Li3HfZr2TiNi4In3Pb (Cm), temperature: 300
functional: Boltzmann equation in PET-OMat, on a structure that the potential relaxed and DFT didn't
coherence (tunnelling) conductivity normalised to total κL at 300 K (BTE, MLIP force constants): 3.60 %
τ_4ph⁻¹/τ_tot⁻¹ for heat-carrying phonons at T = 300 K (machine-learned potential, Boltzmann equation): 4.1 %
phonon MFP at 50% of cumulative κL at 300 K from the Boltzmann transport equation with an MLIP: 48.0 nm
a-axis lattice thermal conductivity at 300 K (BTE, machine-learned potential): 3.77 W/mK
κph,b (300 K, MLIP + BTE): 3.85 W/mK
phonon thermal conductivity along the c axis at 300 K from the BTE with an ML potential: 4.00 W/mK

mercury tungsten selenide (Hg3W8Se16) (P-3m1)
functional: MPB, on r²SCAN+rVV10 with the gap of HSE06
minimum center-to-center spacing of two waveguides at a wavelength of 1550 nm: 964 nm

Cu2BeO4 (I41/amd)
functional: r²SCAN+U
formation energy: -1.1 eV per atom

hafnium tantalum tungsten antimonide (HfTaWSb) (Cmcm)
functional: r²SCAN+rVV10
bulk modulus B: 179 GPa

β-indium(III) selenide (R-3m)
functional: HSE06 with spin-orbit coupling where it matters, over all directions
me*: 0.23 mₑ
experiment: In2Se3 (phase not stated): electron mass = 0.24 m_e

tetraarsenic trisulfide (As4S3) (P213)
functional: r²SCAN+rVV10
net magnetization: 0.0 Bohr magnetons per atom

Ti3CN (R3m)
functional: PBEsol
formation energy: -1.2 eV per atom

Ir3Ge2Te (P21/m)
functional: r²SCAN+rVV10
density: 13.08 g/cm3
formation energy with respect to competing phases: 143 meV atom⁻¹
cohesive energy of the solid: 5.73 eV per atom
N(EF): 0.41 per eV per atom

LaPtIr2O6 (Cmmm)
functional: r²SCAN
net magnetization: 0.0 Bohr magnetons per atom

W3Re2C2N (P-6m2), gap: HSE06, wavelength: 365, period: 100, width: 30, height: 150
functional: Meep, on PBEsol
extinction ratio of the wire grid at 365 nm: 54.3 dB
wire grid polarizer transmission (365 nm): 57 %

Cu2BeSiSe4 (I-42m)
functional: DD-RSH-CAM with spin-orbit coupling
offset of the lowest direct gap above the band gap calculated with DD-RSH-CAM: 0.07 eV

ScRh(BO3)2 (R-3)
functional: r²SCAN, Reuss's bound at 300 K
r2SCAN-calculated K_Reuss at 300 K: 184.0 GPa

CsPt10As3 (Amm2)
functional: r²SCAN
shear modulus of elasticity: 43 GPa
E: 113 GPa

palladium dioxide (PdO2) (P-3m1), temperature: 300, bands: hse06, carriers: holes, doping: 20
functional: r²SCAN's bands fitted to HSE06's (without spin-orbit coupling)
Eg (HSE06) of the input bands: 2.41 eV

Be9Sb2SiTe8 (P-4m2)
functional: r²SCAN+rVV10
highest principal lattice thermal conductivity (LTC) at 300 K from an r2SCAN phonon BTE calculation: 44.87 W/mK
κL enhancement of the isotopically pure crystal over natural abundance at 300 K in r2SCAN with van der Waals interactions: 56.0 %

intermetallic MgAl2 (P4/nmm)
functional: r²SCAN+rVV10
bandwidth of hyperbolic dispersion: 0.00 eV
CIELAB chroma C*ab: 1
L* colour parameter: 96
a* (redness/greenness): 0.00
CIE b*: -1
lowest principal plasma energy: 8.36 eV

silver zinc gold oxide (AgZn2AuO4) (C2/m), temperature: 300
functional: r²SCAN
c-axis κ_lat at 300 K from first-principles Boltzmann transport (r²SCAN): 9.43 W/mK

intermetallic Tb3Al (P63/mmc)
functional: isotropic Eliashberg theory in r²SCAN
superconducting transition temperature from isotropic Eliashberg theory: 4.6 K

SrCuSF (P4/nmm)
functional: HSE06
calculated minimum direct energy gap: 2.87 eV
calculated fundamental gap including spin–orbit effects: 2.86 eV
experiment: band gap = 3.1 eV

cesium cadmium telluride (Cs4Cd3Te7) (Cm)
functional: r²SCAN+rVV10 with independent particles and HSE06's gap
variation of the optical absorption onset with polarisation: 1.01 eV
IPA optical dielectric constant: 5.98
theoretical maximum solar cell efficiency for a film 500 nm thick: 26.9 %
linear absorption coefficient at a wavelength of 589 nm: 3.53 per μm

barium cerium arsenide (BaCeAs2) (R-3m)
functional: r²SCAN+rVV10
net magnetization: 0.0 Bohr magnetons per atom

intermetallic YTcRu (Cmcm)
functional: linear response in r²SCAN
λ: 0.59

scandium niobium carbide (ScNb5C6) (C2/m), spin-orbit: if heavy
functional: anisotropic Eliashberg theory in r²SCAN
anisotropic Eliashberg Tc (r2SCAN, with any spin-orbit correction): 7.9 K

Heusler Fe2TiSi, temperature: 600, doping: 21
functional: r²SCAN's bands with HSE06's correction to the gap (with spin-orbit coupling)
calculated band gap (+) or band overlap (−) with spin–orbit coupling: 1.91 eV